First-principles data

HSE06 predicts that BaRh<sub>2</sub>O<sub>4</sub> [No. 59] has a calculated E<sub>g</sub> (direct) of 3.26 eV and a calculated E<sub>g</sub>^SOC of 3.19 eV.
r2SCAN+rVV10 predicts that Ba<sub>3</sub>ScBi<sub>3</sub> [No. 14] has a calculated E<sub>g</sub> (direct) of 1.23 eV and a calculated E<sub>g</sub>^SOC of 0.99 eV.
GW (G0W0@HSE06) gives ZnGaSnSb3 [Imm2] a calculated E<sub>g</sub> (direct) of 0.35 eV, a quasi-particle pole strength at the valence band top of 0.75 and a quasiparticle renormalization factor Z at the CBM of 0.76.
HSE06 gives TlS<sub>3</sub>Br [No. 2] a calculated E<sub>g</sub> (direct) of 2.53 eV, a calculated E<sub>g</sub>^SOC of 2.37 eV and a calculated E<sub>g</sub>^dir (with SOC) of 2.52 eV.
HSE06 predicts that Ba<sub>3</sub>Ti<sub>4</sub>O<sub>9</sub> [No. 5] has a calculated E<sub>g</sub> (direct) of 1.69 eV.
In the lab, ZnIn2S4 (hexagonal, P63mc) shows a band gap of 2.4 eV (powder, UV-vis diffuse reflectance). In the lab, ZnIn2S4 (phase not stated) shows a band gap of 2.99 eV (single crystal, 91 K). GW (G0W0@r2SCAN) predicts that hexagonal ZIS [No. 164] has a calculated E<sub>g</sub> (direct) of 1.40 eV, a quasi-particle pole strength at the valence band top of 0.75, a quasiparticle renormalization factor Z at the CBM of 0.78, a calculated E<sub>g</sub>^SOC of 1.34 eV and a calculated E<sub>g</sub>^dir (with SOC) of 1.39 eV.
r2SCAN+rVV10 predicts that C<sub>3</sub>H<sub>6</sub>N<sub>4</sub>O [No. 14] has a calculated E<sub>g</sub> (direct) of 4.83 eV.
HSE06 gives Al<sub>2</sub>TiBr<sub>8</sub> [No. 15] a calculated E<sub>g</sub> (direct) of 3.03 eV.
r2SCAN+rVV10 gives K3PdCl5 [P4/mbm] a calculated E<sub>g</sub> (direct) of 2.02 eV.
r²SCAN predicts that Rb2CaZnF6 [Fm-3m] has a calculated E<sub>g</sub> (direct) of 6.67 eV.
r2SCAN+rVV10 predicts that Ga<sub>4</sub>HCl<sub>6</sub> [No. 31] has a calculated E<sub>g</sub> (direct) of 3.68 eV.
HSE06 predicts that Cs<sub>2</sub>LiMo<sub>3</sub>F<sub>12</sub> [No. 166] has a calculated E<sub>g</sub> (direct) of 3.96 eV.
HSE06 predicts that KFeTi<sub>2</sub>O<sub>6</sub> [No. 15] has a calculated E<sub>g</sub> (direct) of 4.22 eV.
HSE06 gives C14H17NO5 [P21] a calculated E<sub>g</sub> (direct) of 3.80 eV and a calculated E<sub>g</sub>^SOC of 3.75 eV.
HSE06 predicts that KLiCeSe<sub>3</sub> [No. 11] has a calculated E<sub>g</sub> (direct) of 1.99 eV and a calculated E<sub>g</sub>^SOC of 1.73 eV.
HSE06 predicts that ZnZrO3 [R-3c] has a calculated E<sub>g</sub> (direct) of 5.41 eV and a calculated E<sub>g</sub>^SOC of 5.36 eV.